First-principles data

Q: What does DFT (PBEsol) give for wurtzite AlN?
A: The bulk modulus B_0 is 202 GPa.
In the lab, it shows a bulk modulus of 202 GPa (wurtzite).

Task: estimate the PET-OMAD-S (machine-learned potential) result for AgBiMg (F-43m).
Answer: arithmetic mean of the Voigt and Reuss shear moduli 14.44 GPa, polycrystalline Young's modulus (Hill) 39.71 GPa, elastic modulus C11 63.25 GPa, elastic modulus C12 47.81 GPa, elastic modulus C44 21.93 GPa and Poisson's ratio (Hill) 0.375

Task: estimate the PET-OMAD-S (machine-learned potential) result for NaSe2Y (R-3m) (-2.4% (0001) biaxial strain).
Answer: atomic volume 24 Å³/atom

Q: What does DFT (PBEsol) give for C2CsPdRb (P3m1)?
A: The density ρ is 4.261 g/cc, the average nearest-neighbor distance is 2.187 Å, the average nearest-neighbor distance around Rb (CN = 12) is 3.561 Å and the average nearest-neighbor distance around Cs (CN = 12) is 3.571 Å.

Q: What does DFT (PBEsol) give for PdTi (P4/mmm)?
A: The atomic volume is 15 Å³/atom.
In experiments on PdTi (Pm-3m), the volume is 16.08 Å³/atom (diffraction).

Q: What does DFT (PBEsol) give for C40 VSi2 (P6422) (remark: without LO-TO splitting)?
A: The highest optical phonon frequency at Γ is 427 1/cm.

Q: What does DFT (r2SCAN) give for In2Ni3S2 (R-3m)?
A: The phonon-limited basal-plane resistivity at 300 K is 20.37 micro-ohm cm, the phonon-limited resistivity along the c axis at 300 K is 45.72 micro-ohm cm, the λ_ep is 0.237 and the mean free path of electrons at 300 K is 8.918 nm.

Task: estimate the PET-OMAD-S (machine-learned potential) result for CdZn2S2Te (P3m1).
Answer: elastic modulus C44 19.69 GPa, Poisson's ratio (Hill) 0.331, v_L (polycrystal) 4.207 km/s, transverse acoustic velocity v_T in polycrystalline form 2.113 km/s and elastic Debye temperature θ_D 244.9 K

Q: What does DFT (r2SCAN) give for CaF2-type CoSi2 (P = 10 GPa)?
A: The atomic volume is 12 Å³/atom.
Experimentally, CoSi2 (Fm-3m) at ambient pressure has a volume of 12.87 Å³/atom (diffraction).

Task: estimate the SevenNet-0 (machine-learned potential) result for rock-salt MgS (+2% [001] uniaxial strain).
Answer: atomic volume 18 Å³/atom
Measurements on unstrained MgS (Fm-3m) find a volume of 17.61 Å³/atom (diffraction).

Q: What does DFT (PBEsol) give for 3C-CSi (P = 2 GPa)?
A: The lattice parameter a is 4.343 Å, the density ρ is 3.251 g/cc, the average nearest-neighbor distance is 1.881 Å, the minimum first-shell distance around Si is 1.881 Å, the longest Si bond length in the first coordination shell is 1.881 Å and the (V − V_0)/V_0 is -0.881 %.
Experiment gives CSi (3C, F-43m) at ambient pressure a = 4.359 Å (300 K). Experiment gives CSi (β (3C), F-43m) at ambient pressure a density of 3.21 g/cm³ (293 K).

Q: What does DFT (PBEsol) give for LiAsH6 (R-3) (remark: without LO-TO splitting)?
A: The highest optical phonon frequency at Γ is 1824 1/cm.

Q: What does DFT (PBE) give for B1 SSr (+3.6% (001) biaxial strain) (remark: doubtful)?
A: The electron band mass is 0.44 mₑ.

Task: estimate the DFT (PBE) result for low cristobalite (O2Si).
Answer: electron band mass 0.53 mₑ
Experiment gives O2Si (amorphous) an electron mass of 0.5 m_e (film, tunnelling effective mass, thermally grown thin oxide, Fowler-Nordheim tunnelling).

Q: What does PET-MAD-S 1.6 (machine-learned potential) give for L12 Pt3Sc (+4.5% [001] uniaxial strain)?
A: The minimum optical phonon frequency ω_min at the Γ point (imaginary modes negative) is 104.0 1/cm.

Q: What does WC give for NbRu2Al (P4/mmm)?
A: The N(E) within ~0.2 eV of E_F is 0.315 states/eV per atom and the ⟨v_F⟩ is 4.382 10⁵ m/s.

Q: What does DFT (r2SCAN) give for GeInTi2 (P6_3/mmc)?
A: The atomic volume is 19 Å³/atom.

Task: estimate the DFT (r2SCAN) result for AlAsIn2N2 (I-4m2).
Answer: N(E) within ~0.2 eV of E_F 0.091 states/eV per atom

Task: estimate the LAK result for TaNb3 (Fm-3m) (remark: doubtful: it includes the strain energy of another functional's geometry).
Answer: mixing energy relative to Nb and Ta in the Im-3m structure 4.449 meV/atom

Q: What does rev-vdW-DF2 give for Re (Fm-3m)?
A: The N(E) within ~0.2 eV of E_F is 0.859 states/eV per atom, the ⟨v_F⟩ is 7.354 10⁵ m/s, the arithmetic mean of the Voigt and Reuss shear moduli is 191.2 GPa, the polycrystalline Young's modulus (Hill) is 491.0 GPa, the elastic modulus C11 is 574.7 GPa and the elastic modulus C12 is 280.7 GPa.
When Re (hcp, P63/mmc) is measured, the shear modulus is 181 GPa and the Young's modulus is 460 GPa (293 K).

Q: What does HSE06@PBE give for RbS2Y (R-3m)?
A: The calculated energy band gap is 3.3 eV.
Experiment gives RbS2Y (R-3m) a band gap of 4.04 eV (doped, band edge in photoluminescence excitation).

Task: estimate the DFT (PBEsol) result for ordered Mg0.5Zn0.5O (P3m1) (ε_biax = +2% in the (0001) plane, all other strains zero).
Answer: average nearest-neighbor distance 1.999 Å, minimum first-shell distance around Zn 1.998 Å and longest Zn bond length in the first coordination shell 2.009 Å

Task: estimate the DFT (PBE) result for NaCl-type SrTe.
Answer: orientationally averaged effective hole mass (harmonic average) 0.352 mₑ

Task: estimate the DFT-LDA result for SiC7 (P-43m) (remark: doubtful: it includes the strain energy of another functional's geometry).
Answer: mixing energy relative to Si and C in the Fd-3m structure 436.3 meV/atom

Q: What does DFT (r2SCAN) give for hcp Hf (P63/mmc) (at 1 GPa)?
A: The N(E) within ~0.2 eV of E_F is 0.666 states/eV per atom, the ⟨v_F⟩ is 4.261 10⁵ m/s, the isotropically averaged Drude plasma energy is 4.305 eV, the intraband plasma energy for polarisation parallel to the basal plane is 4.229 eV, the intraband plasma energy for polarisation parallel to the c axis is 4.454 eV and the ⟨ρλ⟩ (orientational average) is 14.00 10⁻¹⁶ Ω m².

Task: estimate the DFT (PBEsol) result for Ge2TaZr (R-3m).
Answer: elastic modulus C13 121.8 GPa, elastic modulus C33 178.4 GPa, elastic modulus C44 111.3 GPa, isotropically averaged Drude plasma energy 4.210 eV, intraband plasma energy for polarisation parallel to the basal plane 4.191 eV and intraband plasma energy for polarisation parallel to the c axis 4.249 eV

Task: estimate the DFT-LDA result for AlTa (P4/mmm).
Answer: minimum optical phonon frequency ω_min at the Γ point (imaginary modes negative) 218.4 1/cm

Q: What does WC give for KO2Y (R-3m)?
A: The electron band mass is 0.69 mₑ.

Task: estimate the GFN1-xTB (tight binding) result for ordered AlSb0.25As0.75 (I-42m) (remark: without LO-TO splitting).
Answer: highest optical phonon frequency at Γ 356 1/cm

Task: estimate the GW (G0W0@PBE) result for As2CaMg2 (P-3m1) (ε_biax = +1.5% in the (0001) plane, all other strains zero).
Answer: calculated direct band gap 2.226 eV

Q: What does DFT (PBE) give for rock-salt FRb (P = 3 GPa)?
A: The electron band mass is 0.47 mₑ.

Q: What does DFT (PBEsol) give for hexagonal close-packed Zn?
A: The density ρ is 7.734 g/cc, the average nearest-neighbor distance is 2.645 Å, the lattice parameter a is 2.645 Å, the lattice parameter c is 4.634 Å and the average Zn-site bond length (12 nearest neighbors) is 2.710 Å.
In the lab, it shows a density of 7130 kg/m³ (293 K) and a = 2.665, c = 4.947 Å (hcp, 298 K).